{"compound": "Co5 Pd4", "space_group": "#139", "system": "ferromagnetic order", "method": "r2SCAN", "cell volume per atom [A^3/atom]": 13}
{"compound": "chromium diantimonide", "space_group": "#34", "experimental value": "CrSb2 (Pnnm): volume = 22.59 Å³/atom (diffraction)", "method": "r2SCAN+rVV10", "cell volume per atom [A^3/atom]": 23}
{"compound": "O8 Sn1 Sr1 V2", "space_group": "#164", "method": "PBEsol", "cell volume per atom [A^3/atom]": 15}
{"compound": "Bi1 Ir1 O8 Tl2", "space_group": "#65", "method": "SevenNet-l3i5 (machine-learned potential)", "cell volume per atom [A^3/atom]": 14}
{"compound": "Cd1 Pb1 Se1 Te1", "space_group": "#129", "system": "at 1 gigapascals", "method": "r2SCAN", "cell volume per atom [A^3/atom]": 29}
{"compound": "Al1 Cu1 Hg2 Te4", "space_group": "#31", "system": "-3% [100] uniaxial strain", "method": "LDA", "cell volume per atom [A^3/atom]": 29}
{"compound": "Ag3 Cr1 Te4", "space_group": "#46", "method": "r2SCAN", "cell volume per atom [A^3/atom]": 28}
{"compound": "Mn3 Ti1 V6 Zr2", "space_group": "#71", "system": "+1% [001] uniaxial strain", "method": "PBEsol", "cell volume per atom [A^3/atom]": 14}
{"compound": "Co1 Nb5 W4", "space_group": "#123", "method": "PBEsol", "cell volume per atom [A^3/atom]": 16}
{"compound": "TiNbSb", "space_group": "I4/mmm", "method": "HSEsol+SOC", "cell volume per atom [A^3/atom]": 19}
{"compound": "boron monoselenide", "space_group": "#164", "method": "PET-OMat-S+D3(BJ) (machine-learned potential)", "cell volume per atom [A^3/atom]": 16}
{"compound": "Sr3IrC3P2N", "space_group": "Pm", "method": "PBEsol", "cell volume per atom [A^3/atom]": 21}